compound, space group, theory, result, measured
K2Na2P2Zn, R-3m, "an independent-particle absorption spectrum (r²SCAN+rVV10, shifted to HSE06's gap)", E(α = 1 μm⁻¹) 2.16 eV; electronic contribution to the relative permittivity at the independent-particle level 5.12; spread in the absorption edge across light polarizations 0.66 eV; calculated offset of the absorption edge above Eg 0.56 eV, -
double perovskite AgAsBr6Cs2, -, r²SCAN+rVV10, net magnetic moment μ 0.00 μ_B/atom, -
CuInLa, P-62m, GGA-PBEsol, calculated density 7.78 g/cm³; density of states at the Fermi energy 0.66 per eV per atom, -
SSb2Se2, R-3m, HSE, calculated energy band gap 0.52 eV, "SSb2Se2 (alloy, Pnma): band gap 1.25 eV (nanostructure, optical absorption)"
LiLuMgN2, P3m1, DD-r²SCANH with spin-orbit coupling, lowest direct band-to-band transition energy minus band gap in DD-r2SCANH 0.64 eV, -
O6PoTi2, P-31m, r²SCAN, volume per atom 11.9 A^3/atom, -
Bi2IO4Y, P4/mmm, r²SCAN+D4, formation enthalpy -2.14 eV/atom, -
Al2BaS4, Cccm, Slack's formula on r²SCAN's elastic constants, κ_lat at 300 K from Slack's equation 2.6 W m⁻¹ K⁻¹, -